Computed values

[DFT (PBEsol)] Pd₃PtGe₂Si₂ (#6): average volume per atom = 15.3 Å³ per atom
[r2SCAN meta-GGA] TiN (titanium nitride) (#225), using the ZrN cell parameters: average DOS within approximately ±0.2 eV of the Fermi level = 0.596 states/eV per atom, mean Fermi velocity ⟨vF⟩ = 5.397 10⁵ m/s
[DFT (PBEsol)] KRb₂AsF₆ (#225): calculated bandgap energy = 4.51 eV
[DFT (PBE)] rutile tantalum dioxide, +1% (001) biaxial strain: calculated bandgap energy = 0.00 eV; vs experiment: TaO2 (P42/mnm): band gap 0.3 eV (film, spectroscopic ellipsometry)
[DFT-LDA] ZrO₂ (zirconia) (#137), -3.6% (001) biaxial strain: strain-induced change in total energy = 56.67 meV per atom, mean biaxial stress (tension positive) = -24.29 GPa
[SevenNet-l3i5 (machine-learned potential)] HfZrO₄ (HZO) (#115), at 3 GPa: average volume per atom = 11.3 Å³ per atom
[PET-MAD-S 1.6 (machine-learned potential)] WSSe, sheet: in-plane ⟨Y2D⟩ = 124.5 N/m
[DFT (PBEsol)] HfZrSiO₆ (#3), at 1 GPa: maximum distance from O to its first-shell neighbors = 1.943 Å, volume strain εV = -1.190 %
[DFT (PBEsol)] VCr₂As₂I₂ (#12), -1% (001) biaxial strain: average DOS within approximately ±0.2 eV of the Fermi level = 0.440 states/eV per atom, spin polarization near the Fermi level = 33.68 %, maximum atom-resolved spin moment = 2.893 μB, strain-induced change in total energy = 1.223 meV per atom, mean biaxial stress (tension positive) = -0.843 GPa
[DFT (PBEsol)] TiHf₂C₃ (#164): ΔHf = -0.96 eV/atom
[DFT (PBE)] Hg2AsCl (P3m1) (remark: without LO-TO splitting): highest optical phonon frequency at Γ = 181 1/cm
[DFT (PBE)] InB2AlN4 (P3m1): lowest Γ-point phonon frequency excluding acoustic modes (imaginary reported as negative) = 85.03 1/cm